DFT results

Compound  Symmetry  Case  Functional  Remark  Result  lab value
NbAs  I4_1md, no. 109  -  SevenNet-l3i5 (machine-learned potential)  -  C44 73.73 GPa; ν_VRH 0.323; longitudinal sound speed in the polycrystalline material 5.917 km s⁻¹; shear sound speed (polycrystalline) 3.024 km s⁻¹; Debye characteristic temperature from elastic data 386.0 K  Debye temperature = 450 K (Weyl semimetal phase, single crystal, calorimetric, thermal relaxation calorimetry)
La2Pd2Ag  Cmmm, no. 65  -3% (001) biaxial strain, out-of-plane dimension fixed  r2SCAN meta-GGA  -  electronic density of states near the Fermi level (within about 0.2 eV) 0.655 states/eV per atom; strain-induced change in total energy 24.55 meV per atom; mean in-plane stress σ∥ (positive = tensile) -5.608 GPa  -
Ag5Al4  P-1, no. 2  uniaxial [001] strain of -0.75%  r2SCAN meta-GGA  -  cell volume per atom 16.4 Å³ per atom  -
Zr12AlGaO2  R-3  +1% biaxial strain in the (0001) plane  SevenNet-l3i5 (machine-learned potential)  -  cell volume per atom 20.3 Å³ per atom  -
La2RhIn4Si2  I4/mmm  -  MACE-MPA-0 (machine-learned potential)  -  formation enthalpy -0.50 eV per atom  -
In2Ga3AlAs6  C222, no. 21  -  TM  -  cell volume per atom 24.3 Å³ per atom  -
VFePdNi  P2/m, no. 10  -  DFT (PBEsol)  -  magnetic moment per atom 0.63 μB/atom  -
Au8Zn3  C2/m, no. 12  -  DFT (PBEsol)  -  cell volume per atom 16.2 Å³ per atom  -
Mg2Ge2As3P  C2, no. 5  -  MACE-MPA-0 (machine-learned potential)  -  bulk modulus B0 59 GPa  -
Hf3Pd  Pm-3n, no. 223  -  DFT-LDA  -  electronic density of states near the Fermi level (within about 0.2 eV) 1.138 states/eV per atom  -
Ba6CdBiSb  P-6  -  DFT (PBEsol)  -  electronic density of states near the Fermi level (within about 0.2 eV) 0.718 states/eV per atom  -
Cd3Hg2SeTe4  R3m, no. 160  -  r2SCAN meta-GGA  doubtful: the gap is so narrow that the bands may be inverted  CBM effective mass 0.03 m_e  -
C26H26Cl2N2S3  P-1, no. 2  -  rVV10  -  computed Eg 0.99 eV  -
Cd3ZnS3Te  P3m1  -  WC  doubtful: it includes the strain energy of another functional's geometry  formation enthalpy -0.53 eV per atom  -
RbRuS2  C2/c  at 6 GPa  r2SCAN meta-GGA  -  maximum distance from Rb to its first-shell neighbors 3.294 Å; relative volume change -15.60 %  -
CH3SiNO  Pnma  +2% biaxial strain in the (001) plane  HSE06+D3  -  unit-cell parameter a 8.096 Å; b-axis lattice constant 6.712 Å; cell length c 6.923 Å; density 1.291 g/cm3; average nearest-neighbour interatomic distance 1.349 Å; d_min(N–first shell) 1.192 Å  CH3SiNO (Pnma): a = 7.96, b = 6.52, c = 7.1 Å (single crystal, 138 K, single-crystal X-ray diffraction, on the paper's own axes)
Nb5Se4  I4/m, no. 87  -  DFT (PBEsol)  -  cell volume per atom 18.4 Å³ per atom  -
NbZnGa  P63/mmc  -  PET-OMat-S (machine-learned potential)  -  minimum optical phonon frequency ω_min at the Γ point (imaginary modes negative) 78.99 1/cm  -
MoNi2Ga  P4/mmm, no. 123  -  DFT (PBEsol)  -  electronic density of states near the Fermi level (within about 0.2 eV) 0.803 states/eV per atom; Fermi velocity averaged over the Fermi surface 3.798 10⁵ m/s; Hill-averaged shear modulus GH 90.66 GPa; Hill Young's modulus EH 238.8 GPa; C11 337.2 GPa; C12 139.7 GPa  -
TiSnPtS6  R3, no. 146  -  rev-vdW-DF2  -  cell volume per atom 20.7 Å³ per atom  -
MnPd2Al4  R-3m, no. 166  ISPIN = 1  HSE06 hybrid DFT  -  electronic density of states near the Fermi level (within about 0.4 eV) 0.386 states/eV per atom  -
TaAu6Sb  P4/mmm, no. 123  keeping the TaPd6Sb lattice  r2SCAN meta-GGA  -  electronic density of states near the Fermi level (within about 0.2 eV) 0.585 states/eV per atom; Hill-averaged shear modulus GH 32.03 GPa; Hill Young's modulus EH 92.94 GPa; C11 354.8 GPa; C12 308.2 GPa; C13 294.7 GPa  -
Sc5CoGa4  P4/mmm, no. 123  -3% (001) biaxial strain  SevenNet-0 (machine-learned potential)  -  cell volume per atom 18.5 Å³ per atom  -
SrHfN2O8  P-3, no. 147  -  HSE06 hybrid DFT  -  computed minimum direct band gap 5.835 eV; median energy of optical excitations 11.47 eV  -
NbZrSe2Te2  Cm, no. 8  -  r2SCAN+D3(BJ)  -  cell volume per atom 26.0 Å³ per atom  -
PdCu2Al3  P4/mmm  -0.8% biaxial strain in the (001) plane  DFT-LDA  -  electronic density of states near the Fermi level (within about 0.2 eV) 0.232 states/eV per atom  -
Pd5Ag  C2/m, no. 12  -2% (001) biaxial strain  r2SCAN+D3(BJ)-ATM  -  electronic density of states near the Fermi level (within about 0.2 eV) 1.527 states/eV per atom; strain-induced change in total energy 11.75 meV per atom; mean in-plane stress σ∥ (positive = tensile) -6.686 GPa  -
RbYIn2Br6  R3, no. 146  keeping the RbYIn2Cl6 lattice  evGW0@r2SCAN  -  computed minimum direct band gap 5.112 eV  -
Ag  Fm-3m, no. 225  -  r2SCAN meta-GGA  -  unit-cell parameter a 4.105 Å; density 10.36 g/cm3; average nearest-neighbour interatomic distance 2.902 Å; d_min(Ag–first shell) 2.902 Å; maximum distance from Ag to its first-shell neighbors 2.902 Å  a = 4.08 Å (photographic X-ray diffraction), density = 10.5 g/cm³ (bulk)
Ru2RhCo4Ni  P4/mmm, no. 123  -  r2SCAN meta-GGA  -  magnetic moment per atom 1.59 μB/atom  -
Co2WAl3  P-4m2, no. 115  -  r2SCAN meta-GGA  -  bulk modulus B0 153 GPa  -
Si2C3  R3m, no. 160  at 2 gigapascals  WC  -  cell volume per atom 9.5 Å³ per atom  -